Simulation summary

Crystal; Symmetry; Case; expt.; Functional; Remark; Result
Tl4SnTe3; I4/mcm; -; -; r2SCAN+rVV10; -; magnetization M 0.0 μB/atom
Mg8FeIr7F48; R-3, No. 148; -; -; r²SCAN; -; compression modulus 30 GPa
La3YO6; R-3; (21-34) surface; -; band alignment in G0W0 (on r2SCAN's bands); -; "G₀W₀ ionization energy (IE) of the lowest-energy facet 5.89 eV; depth of the G0W0 quasiparticle conduction band edge below the vacuum level -0.27 eV"
K2GeAs2 (010) surface; Ibam, No. 72; -; -; RPBE; on (010), C nearest to K, O to As and K; dissociative chemisorption energy of CO2 with fragments on neighbouring sites at the RPBE level 1.28 eV
chalcopyrite CdSnP2; I-42d; -; band gap 1.23 eV (77 K, direct, A transition, photoluminescence); DD-RSH-CAM with spin-orbit coupling; -; calculated bandgap energy 1.1 eV
Mn2As3O6Cl; P2/c, No. 13; -; -; r2SCAN+U+rVV10; -; compression modulus 31 GPa
YInTe2; R-3m, No. 166; -; -; HSE; -; "calculated minimum direct energy gap 1.37 eV; calculated band gap with SOC 0.34 eV"
CaZn2N2; P-3m1, No. 164; neutral nitrogen vacancy, under nitrogen-rich conditions; -; r²SCAN; -; ΔE_f 2.2 eV
BaPuO3; Pm-3m; -; -; r²SCAN; -; calculated bandgap energy 1.1 eV
Ho4Ni4Ga16H; P1, No. 1; non-spin-polarized; -; r²SCAN; -; "crystallographic density D_x 8.31 g cm⁻³; D(E_F) 0.251 per eV per atom"
Ag3Cd; I4/mmm; -; -; r²SCAN; -; "crystallographic density D_x 10.10 g cm⁻³; energy relative to competing phases -3 meV atom⁻¹; energy of cohesion 2.47 eV/atom; D(E_F) 0.26 per eV per atom"
Nb3B2; P4/mbm; -; -; GGA-PBEsol; -; "shear modulus μ 180 GPa; modulus of elasticity 436 GPa"
Be2Sn2As3P; C2, No. 5; -; -; r2SCAN+rVV10; -; average volume per atom 21 Å3/atom
CoMoC2O4N2H8; P21/c, No. 14; -; -; r2SCAN+rVV10; the magnetic order is undecided; "largest atom-resolved magnetic moment 2.53 Bohr magnetons; magnetisation μ_0M 0.21 T; energy of the lowest non-ferromagnetic order relative to the ferromagnetic state -1 meV per magnetic atom"
La5CuBi3 (11-20) surface; P63/mcm, No. 193; -; -; GGA-PBEsol; -; work function 3.4 eV
BiGa15Te8Se32; I-4, No. 82; -; -; HSEsol; -; magnetization M 0.0 μB/atom
TaNi3Pt4; I4/mmm, No. 139; -; -; r²SCAN; -; average volume per atom 14 Å3/atom
Sr2WO5; Pnma, No. 62; -; Sr2WO5 (Pna21): band gap 4.0 eV (powder, UV-vis diffuse reflectance); G₀W₀@r2SCAN; -; calculated G₀W₀ quasiparticle band gap 4.92 eV
WNi3 (021) surface; Pmmn, No. 59; non-spin-polarized; -; r2SCAN+rVV10; -; specific surface energy 3.1 J/m2
TiSe; P63/mmc, No. 194; -; -; GGA-PBEsol; -; "crystallographic density D_x 6.39 g cm⁻³; energy relative to competing phases 51 meV atom⁻¹; D(E_F) 0.63 per eV per atom"
VOCl; Pmmn; -; -; r2SCAN+rVV10; -; barrier height for layer gliding 4.26 meV/Å²
La; Im-3m; (001) surface; -; r²SCAN; -; specific surface energy 0.7 J/m2
La3Sc5O12; Ia-3d; -; -; HSE; -; formation energy -3.6 eV/atom
TiAu2 (110) surface; I4/mmm, No. 139; -; -; r²SCAN; -; "H adsorption energy (r2SCAN) -0.179 eV; ΔE_ads(CO) at the r²SCAN level -1.19 eV; r²SCAN adsorption energy difference ΔE_H − ΔE_CO 1.01 eV"
TlBO2; P41; (110) surface; -; r²SCAN; perhaps lowered by a distortion; specific surface energy 0.3 J/m2
Na2GeS3 (11-1) surface; P21/c, No. 14; -; -; r2SCAN+rVV10; perhaps lowered by a distortion; specific surface energy 0.4 J/m2
Ag2HgSnTeS3; Cm, No. 8; -; -; a search for surface states (r2SCAN+rVV10); "a learned potential puts a cut that couldn't be used 0.06 J/m² lower; a narrow gap among heavy atoms, without spin-orbit coupling"; "calculated extension of empty surface states into the gap from the conduction band edge 0.00 eV; calculated extension of filled surface states into the gap from the valence band edge 0.00 eV; calculated portion of the bandgap spanned by surface states 0.00 eV"
CaMg2Bi2; P-3m1, No. 164; -; -; a fit to the RPA's screening (on r2SCAN's bands); -; inverse screening radius 1.10 Å⁻¹
Be2SnGeP4; I-4, No. 82; gallium substituting for germanium; -; a hydrogen-like model (on r2SCAN's band mass); a hydrogen-like estimate; "energy of the defect's acceptor level (E_VBM = 0) 0.04 eV; trap depth of the deepest defect level, relative to the nearest band edge 0.04 eV"
TlZnAsO4; P21, No. 4; -; -; HSE; -; "calculated minimum direct energy gap 4.90 eV; calculated band gap with SOC 4.63 eV; crystallographic density D_x 5.81 g cm⁻³; energy relative to competing phases -32 meV atom⁻¹"
CuPt-ordered Ga2AsP; R3m; -; -; r2SCAN+rVV10; -; "crystallographic density D_x 4.79 g cm⁻³; energy relative to competing phases 10 meV atom⁻¹; energy of cohesion 3.64 eV/atom"
CsCuPtSe5; P21/m, No. 11; -; -; r2SCAN+rVV10; -; magnetization M 0.0 μB/atom